crystal & space group & case & expt. & method & remark & result \\
\hline
TiSn$_{2}$S$_{3}$Se$_{3}$ & No. 156 & - & - & r2SCAN+D3(BJ) & - & electron band mass 0.78 m0 \\
Cd$_{2}$HgSTe$_{2}$ & No. 44 & - & - & PBEsol & - & atomic volume 30.9 Å³/atom \\
ZrPtGe & No. 216 & - & - & rMGGAC & - & electron band mass 1.01 m0 \\
AgNbSe3 & Cmcm, #63 & - & - & PET-OMat-S (machine-learned potential) & - & Voigt–Reuss–Hill shear modulus 24.57 GPa; E$_{Hill}$ 65.32 GPa; Poisson's ratio (Hill) 0.330; longitudinal sound speed in the polycrystalline material 3.799 km/s; polycrystalline shear wave velocity 1.915 km/s; θ$_{D}$ from elastic constants 229.2 K \\
Hg3STe2 & Imm2 & - & - & BEEF-vdW & - & formation energy -0.03 eV atom⁻¹ \\
zinc-blende BeSe & F-43m & -1.5% biaxial strain in the (001) plane & - & GFN1-xTB (tight binding) & - & strain energy 4.145 meV per atom; ⟨σ$_{∥}$⟩ (tension positive) -2.663 GPa \\
BeZnSe2 & R3m & - & - & PBEsol & doubtful: it relaxed to a cell whose proportions differ from the given one's by over 8% & one-third of the trace of the high-frequency dielectric tensor 6.685; directionally averaged long-wavelength refractive index 2.586; birefringence Δn (n$_{e}$ − n$_{o}$) 0.032 \\
Ba$_{2}$Au$_{2}$CoO$_{2}$Se$_{2}$ & No. 139 & - & - & PET-OMat-S (machine-learned potential) & - & bulk modulus B 66 GPa \\
Cd$_{2}$I$_{3}$Cl$_{3}$ & No. 5 & biaxially strained by +2% in the (001) plane & - & PET-OMAD-S (machine-learned potential) & doubtful: it relaxed to a cell whose proportions differ from the given one's by over 8% & atomic volume 41.3 Å³/atom \\
lithium antimonide & No. 225 & - & band gap 1.25 eV (β) & GW (G0W0 from PBE) & - & calculated band-gap energy 1.29 eV \\
CdPbTeO$_{6}$ & No. 149 & - & - & PBEsol & doubtful & harmonic average of the effective mass of holes over crystal directions 1.468 m0 \\
LaLuTa$_{2}$O$_{8}$ & No. 5 & - & - & r2SCAN+rVV10 & - & formation energy -3.55 eV atom⁻¹ \\
cobalt aluminide & No. 198 & - & CoAl (Pm-3m): band gap 0 eV (metallic, no gap) & r2SCAN & doubtful: the gap is so narrow that the bands may be crossed or inverted & calculated band-gap energy 0.06 eV \\
bismuth tantalate & No. 5 & - & - & HSE06+BSE & - & optical reflectivity at a wavelength of 589 nm 17.64 %; index of refraction n for 589 nm light 2.448 \\
Co$_{4}$Ni & No. 71 & - & - & PBEsol & without LO-TO splitting & highest optical phonon frequency at Γ 259 cm⁻¹ \\
HfGe$_{2}$SiO$_{8}$ & No. 119 & - & - & PBEsol & - & θ$_{D}$ from elastic constants 521.1 K \\
MoCoAl$_{5}$ & No. 123 & - & - & PBEsol & - & calculated band-gap energy 0.00 eV \\
Cu$_{2}$GaAsSe$_{4}$ & No. 121 & - & - & PET-OMat-S (machine-learned potential) & doubtful: the cell is unstable against strain in DFT & Voigt–Reuss–Hill shear modulus 5.75 GPa; E$_{Hill}$ 16.71 GPa; C11 78.50 GPa; C12 53.41 GPa; C13 49.37 GPa; C33 65.90 GPa \\
zirconium dialuminide & No. 191 & uniaxial strain ∥ [1$\bar{1}$00]: -4.5% & - & vdW-DF3-opt2 & without LO-TO splitting & highest optical phonon frequency at Γ 451 cm⁻¹ \\
Fe8Al & I4/mmm & - & - & PBEsol & - & average DOS within approximately ±0.2 eV of the Fermi level 0.908 states/eV per atom; spin polarisation near the Fermi level 37.03 %; Voigt–Reuss–Hill shear modulus 107.0 GPa; E$_{Hill}$ 274.7 GPa; C11 285.9 GPa; C12 166.7 GPa \\
RbKCu$_{2}$Se$_{2}$ & No. 164 & - & - & SCAN & - & calculated min. direct gap 0.497 eV \\
ZrSe3 & P21/m & -1% uniaxial strain along [010] & - & optPBE-vdW & - & strain energy 0.905 meV per atom; uniaxial stress σ (positive in tension) -1.130 GPa \\
Ba2WO5 & Pnma & +3.6% uniaxial strain along [100] & unstrained Ba2WO5 (Pnma): band gap 3.9 eV (powder, UV-vis diffuse reflectance) & RS-DDH & - & calculated band-gap energy 5.04 eV \\
L10 VPt & - & biaxially strained by +4.5% in the (100) plane & - & PBEsol+DMFT & - & largest long-lived d-shell local moment in the paramagnetic state 0.503 μ_B; largest instantaneous d-electron local moment 2.012 μ_B; quasiparticle mass enhancement 1.511 \\